{"compound": "RbAgS", "space_group": "I4/mmm, #139", "method": "SevenNet-0+D3(BJ) (machine-learned potential)", "remark": "without LO-TO splitting", "maximum zone-center phonon frequency (no LO-TO splitting) [1/cm]": 334}
{"compound": "Sc2Ga3AlN6", "space_group": "P2/m, #10", "method": "SevenNet-l3i5 (machine-learned potential)", "remark": "without LO-TO splitting", "maximum zone-center phonon frequency (no LO-TO splitting) [1/cm]": 695}
{"compound": "HfTi3Se8", "space_group": "Cm, #8", "method": "GFN1-xTB (tight binding)", "remark": "without LO-TO splitting", "maximum zone-center phonon frequency (no LO-TO splitting) [1/cm]": 276}
{"compound": "TiAl2", "space_group": "Fm-3m", "method": "PBE", "remark": "without LO-TO splitting", "maximum zone-center phonon frequency (no LO-TO splitting) [1/cm]": 315}
{"compound": "CoNi3Cu8", "space_group": "Pm-3m, #221", "method": "SevenNet-0 (machine-learned potential)", "remark": "without LO-TO splitting", "maximum zone-center phonon frequency (no LO-TO splitting) [1/cm]": 280}
{"compound": "Sc2LuAlO6", "space_group": "P-6m2, #187", "method": "MACE-MPA-0+D3(BJ) (machine-learned potential)", "remark": "without LO-TO splitting", "maximum zone-center phonon frequency (no LO-TO splitting) [1/cm]": 782}
{"compound": "Ca3AsSb", "space_group": "Pm-3m, #221", "system": "under uniaxial strain of +2.4% in the [110] direction", "method": "PET-OMat-S (machine-learned potential)", "remark": "without LO-TO splitting", "maximum zone-center phonon frequency (no LO-TO splitting) [1/cm]": 304}
{"compound": "Mg3Zn2O5", "space_group": "R-3m, #166", "method": "MACE-MPA-0 (machine-learned potential)", "remark": "without LO-TO splitting", "maximum zone-center phonon frequency (no LO-TO splitting) [1/cm]": 565}
{"compound": "Ti2PtNiSn2", "space_group": "R3m, #160", "method": "MACE-MPA-0 (machine-learned potential)", "remark": "without LO-TO splitting", "maximum zone-center phonon frequency (no LO-TO splitting) [1/cm]": 240}
{"compound": "ferroelectric LiNbO3", "space_group": "R3c, #161", "system": "-1.5% (0001) biaxial strain", "experiment": "unstrained LiNbO3 (R-3): highest zone-centre phonon = 738 cm⁻¹ (powder, Raman scattering)", "method": "PET-MAD-S 1.6 (machine-learned potential)", "remark": "without LO-TO splitting", "maximum zone-center phonon frequency (no LO-TO splitting) [1/cm]": 869}
{"compound": "MgZnO2", "space_group": "P4mm", "method": "PBEsol", "remark": "without LO-TO splitting", "maximum zone-center phonon frequency (no LO-TO splitting) [1/cm]": 613}
{"compound": "cubic perovskite RbCaF3", "method": "PET-OMat-S (machine-learned potential)", "remark": "without LO-TO splitting", "maximum zone-center phonon frequency (no LO-TO splitting) [1/cm]": 376}